| compound | space group | case | theory | atomic volume [Å³ per atom] | expt. |
|---|---|---|---|---|---|
| Ta2S5 | P2/m | - | DFT (r2SCAN) | 24.6 | - |
| Al1 Ga2 In3 N6 | P3m1, #156 | +3% uniaxial strain along [11-20] | PET-OMat-S (machine-learned potential) | 13.9 | - |
| HgPb2Sn | Cm | at 6 GPa | DFT-PBEsol | 25.0 | - |
| CuPt-ordered In₂AsSb | R3m, #160 | - | DFT-PBE | 32.7 | - |
| Pb3HfNb2O9 | Cmmm | - | DFT-PBEsol | 13.4 | - |
| B2 N1 P1 | P3m1, #156 | -1% uniaxial strain along [1-100] | DFT-PBEsol | 8.6 | - |
| hexagonal K3Bi | P63/mmc | - | DFT-PBE | 46.4 | volume 45.17 Å³/atom (diffraction) |
| Cd5SeTe4 | Imm2 | - | DFT-PBEsol | 32.9 | - |
| Mo1 S1 Se1 | P3̄m1, #164 | -4.5% biaxial strain in the (0001) plane | rev-vdW-DF2 | 18.2 | - |
| stannite Ag₂CoSnS₄ | - | - | SevenNet-0 (machine-learned potential) | 22.6 | - |
| Co2 Si1 Y1 | P6₃/mmc, #194 | - | DFT-PBE | 14.4 | - |
| C2 Si1 Zr1 | R3m, #160 | +2.25% uniaxial strain along [0001] | DFT-PBEsol | 13.3 | - |
| Bi2 Mg1 O5 | Cmcm, #63 | - | PET-MAD-S 1.6 (machine-learned potential) | 15.5 | - |
| Nb1 Se2 Te2 W1 | P3m1, #156 | -3% biaxial strain in the (0001) plane | optB88-vdW | 23.9 | - |
| Au1 Ge1 Sc1 | P6₃mc, #186 | +1% biaxial strain in the (11-20) plane | DFT-PBEsol | 18.5 | unstrained Au1 Ge1 Sc1 (P63mc): volume 18.34 Å³/atom (diffraction) |
| Hf2 N4 Nb1 Ti1 | Pmn2₁, #31 | +1% biaxial strain in the (001) plane | PET-OMAD-S (machine-learned potential) | 10.8 | - |
| As1 Ga3 P2 | Imm2, #44 | -1.2% uniaxial strain along [001] | PET-OMAD-S+D3(BJ) (machine-learned potential) | 20.2 | - |
| luzonite-type In3GaAs4 | P-43m | - | MACE-MPA-0 (machine-learned potential) | 28.2 | - |
| Hf1 O6 Sr2 Zr1 | Fm3̄m, #225 | at 3 GPa | MACE-MPA-0 (machine-learned potential) | 14.2 | - |
| In | P6₃/mmc, #194 | - | DFT (LDA) | 24.9 | In (I4/mmm): volume 26.14 Å³/atom (diffraction) |
| PbP | C2/m | - | rVV10 | 27.9 | - |
| Cd3 S3 Se1 Zn1 | Pm, #6 | +2.25% uniaxial strain along [010] | PET-MAD-S 1.6 (machine-learned potential) | 24.8 | - |
| Ca3 P1 Sb1 | P3m1, #156 | at 2 GPa | DFT-PBEsol | 27.7 | - |
| S1 Se1 Zn2 | R3m, #160 | -1.2% uniaxial strain along [0001] | SevenNet-0 (machine-learned potential) | 21.8 | - |